crystal & symmetry & system & functional & remark & work function φ [eV] & experiment \\
\hline
(11$\bar{2}$0) hexagonal CoCu surface & P$\bar{6}$m2 & 3.7 Å film & optB86b-vdW & - & 4.67 & - \\
(100) orthorhombic NiGe surface & Pnma & 10.8 Å film & PBE & - & 4.63 & - \\
(10$\bar{1}$1) rhombohedral GeSb$_{2}$Te$_{4}$ surface & R$\bar{3}$m & 3.7 Å film & LDA & - & 5.01 & - \\
(10$\bar{1}$0) trigonal HfZr$_{2}$CN$_{2}$ surface & P$\bar{3}$m1 & 8.4 Å film & PBEsol & - & 3.66 & - \\
(0001) D019 Fe$_{3}$Ge surface & P6$_{3}$/mmc & 6.2 Å film & LDA & - & 5.04 & - \\
(100) orthorhombic Pt$_{2}$GeSi surface & Pmma & 9.8 Å film & PBEsol & - & 4.83 & - \\
(110) half-Heusler MgPtSb surface & - & 9.0 Å film & PBE & - & 4.31 & - \\
(11$\bar{2}$0) rhombohedral CoPd surface & R$\bar{3}$m & 5.4 Å film & PBE & - & 4.54 & - \\
TiSi$_{2}$ & - & (001) surface slab, about 7 Å thick, with Al for the outermost Si & PBE & - & 4.42 & - \\
(11$\bar{2}$0) hexagonal TaMoN$_{2}$ surface & P6$_{3}$/mmc & 5.8 Å film & PBE & - & 3.88 & - \\
tetragonal WSi2 & I4/mmm & (001) surface, 7.9 Å film & PBEsol & - & 4.59 & WSi2 (I4/mmm): work function 4.7 eV (300 K) \\
(100) orthorhombic PdNiSi$_{2}$ surface & Pmn2$_{1}$ & 6.8 Å film & PBE & - & 4.61 & - \\
Ti2HfCN2 & I4/mmm & (110) surface, 8.9 Å film & PBE & - & 3.03 & - \\
Bi$_{2}$Sb$_{2}$SeTe$_{5}$ & - & neutral Se-on-Bi antisite defect (next to 1 Se and 5 Te) in a sheet, 20-atom cell & PBE & - & 5.02 & - \\
(001) cubic ScB$_{12}$ surface & - & 7.4 Å film & optB88-vdW & - & 5.52 & - \\
(001) rock-salt NiO surface & - & 8.4 Å film & RPBE & not the ground state & 4.03 & NiO (NaCl type, Fm-3m): work function 5.55 eV \\
(11$\bar{2}$0) rhombohedral Bi$_{4}$Te$_{2}$Se surface & R$\bar{3}$m & 4.4 Å film & PBEsol & - & 3.91 & - \\
AuAg & R-3m & (11-20) surface, 4.3 Å film & PBEsol & - & 4.87 & - \\
ZrSnS$_{2}$Se$_{2}$ & - & freestanding sheet & PBE & doubtful & 5.93 & - \\
(11$\bar{2}$0) rhombohedral Ti$_{2}$Pt$_{2}$GeSi surface & R3m & 6.2 Å film & PBEsol & - & 4.32 & - \\
(010) orthorhombic Ta$_{3}$Mo$_{2}$ surface & Fmmm & 9.2 Å film & PBEsol & - & 4.79 & - \\
(111) Cu surface & - & 4.1 Å film & PBEsol & doubtful: the k-mesh, or the interpolation on it, may be too coarse & 4.85 & work function 4.95 eV (fcc, (111) face) \\
TaNb3 & Fm-3m & (110) surface, 11.6 Å film & LDA & - & 4.83 & - \\
(111) AuCu3-type LuPd$_{3}$ surface & - & 6.9 Å film & PBEsol & - & 4.43 & - \\
(001) orthorhombic Ti$_{3}$Sn surface & - & 7.0 Å film & r2SCAN+rVV10 & - & 4.34 & - \\
rock-salt HfN & Fm-3m & (001) surface, 11.2 Å film & PBEsol & - & 2.34 & HfN (Fm-3m): work function 3.7 eV \\
monoclinic GaNbS$_{2}$Se$_{2}$ & Pm & freestanding sheet, 2 layers & LDA & doubtful & 5.60 & - \\
monoclinic TaTe$_{2}$ & C2/m & freestanding sheet, 1 layer & LDA & - & 4.84 & - \\
(11$\bar{2}$0) hexagonal TiW$_{2}$CN$_{2}$ surface & P$\bar{6}$m2 & 8.6 Å film & PBEsol & - & 4.47 & - \\
(10$\bar{1}$1) rhombohedral Cu$_{4}$Al surface & R$\bar{3}$m & 9.0 Å film & PBEsol & - & 4.37 & - \\
ScHf3 & - & (0001) film, about 10 Å thick, with Zr for the outermost Hf & PBE & - & 4.11 & - \\
ZrNi & - & (001) film, about 8 Å thick, with Pt for the outermost Ni & r2SCAN & - & 4.24 & - \\